Computed values

compound & symmetry & theory & energy of formation [eV/atom] & experimental value \\
\hline
CuTiO$_{5}$Te & P2$_{1}$/c, no. 14 & r2SCAN+rVV10 & -1.84 & - \\
N$_{2}$H$_{8}$K$_{3}$Al$_{4}$TaF$_{22}$ & P1, no. 1 & HSE06 & -2.75 & - \\
FeCoAl3 & Cmmm & r2SCAN & -0.35 & - \\
WY$_{3}$N$_{5}$ & Pnma, no. 62 & r2SCAN & -1.53 & - \\
Ga$_{3}$CsTe$_{8}$Cl$_{12}$ & P1, no. 1 & r2SCAN+rVV10 & -0.99 & - \\
Rh$_{2}$SiB & P$\bar{3}$m1, no. 164 & r2SCAN & -0.39 & - \\
CoNaC & Cmce, no. 64 & r2SCAN & 0.32 & - \\
Gd$_{2}$Sr$_{2}$O$_{5}$ & P$\bar{3}$m1, no. 164 & r2SCAN & -3.37 & - \\
B4 Co4 Sm1 & P4$_2$/n, no. 86 & r2SCAN & -0.42 & - \\
Pd$_{11}$Ni$_{2}$Sr$_{5}$ & P$\bar{6}$m2, no. 187 & r2SCAN & -0.51 & - \\
GaSc$_{3}$O$_{6}$ & Ia$\bar{3}$, no. 206 & r2SCAN+U & -3.46 & - \\
SnAl$_{2}$Si$_{2}$ & P3, no. 143 & r2SCAN & 0.11 & - \\
Ta3O4N & P21/m & r2SCAN & -2.45 & - \\
CsCl-type InLa & Pm$\bar{3}$m, no. 221 & r2SCAN & -0.64 & - \\
NiSe$_{2}$ (nickel diselenide) & R$\bar{3}$m, no. 166 & r2SCAN+rVV10 & -0.30 & NiSe2 (Pa-3): formation enthalpy = -108.9 kJ/mol (298 K, quoted from Gmelin's Handbook of Inorganic Chemistry) \\
HfCaGe$_{2}$ & P2$_{1}$/m, no. 11 & r2SCAN & -0.63 & - \\